Computed values

Formula	Space group	experiment	Theory	Result
Cs1 F4 Lu1	C222_1	-	DFT (r2SCAN)	atomic volume 17 Å³/atom
Mo1 O5 V1	P4/n	volume = 13.30 Å³/atom (diffraction)	HSE06+D3	atomic volume 13 Å³/atom
B4 U1	P4/mbm	-	DFT (r2SCAN)	largest local moment 1.85 Bohr magnetons; magnetization 0.00 T; absolute spin polarisation at the Fermi level 0.0 %; energy by which FM order is favored over the best competing order -47 meV per magnetic atom
Na3CoO4	Pmn21	-	r2SCAN+U	computed direct band gap 0.93 eV
TbAuO2	R-3m	-	DFT (r2SCAN)	heat of formation -2.4 eV per atom
Br5 I1 Mo1 Sc1	Pmma	-	r2SCAN+U+rVV10	computed band gap E_g 1.8 eV
Re2Se3S	P-1	-	r2SCAN+rVV10	computed direct band gap 1.34 eV
Cl1 Cr1 S1	Pnma	-	DFT-PBE	heat of formation -0.9 eV per atom
Cu3 K1 Te3	C2/m	-	r2SCAN+rVV10	atomic volume 26 Å³/atom
La2NBr2	R-3m	-	r2SCAN+rVV10	volumetric mass density 5.72 g/cc; cohesive energy per atom 5.17 eV per atom; DOS at E_F 0.38 per eV per atom
B2 Fe1 Rh5 Sc2	P4/mbm	-	DFT (r2SCAN)	spin polarization P of the electric current (P < 0 for minority spin) 44 %
Cr2O3	P21/c	-	r2SCAN+U	magnetic moment per atom 0.0 μ_B/atom
B1 F5 H3 P1	R3	-	hybrid DFT (HSE06)	computed band gap E_g 8.8 eV
Cu1 Ga1 S2	P-42c	Cu1 Ga1 S2 (gallite, I-42d): density = 4.35 g/cm³ (calculated from X-ray cell)	DFT (r2SCAN)	volumetric mass density 4.41 g/cc; cohesive energy per atom 3.87 eV per atom
Ag1 Bi1 Ni2 O5	Pmc2_1	-	DFT (r2SCAN)	atomic volume 12 Å³/atom
Ag1 F6 U1	P4_2/mcm	-	hybrid DFT (HSE06)	atomic volume 16 Å³/atom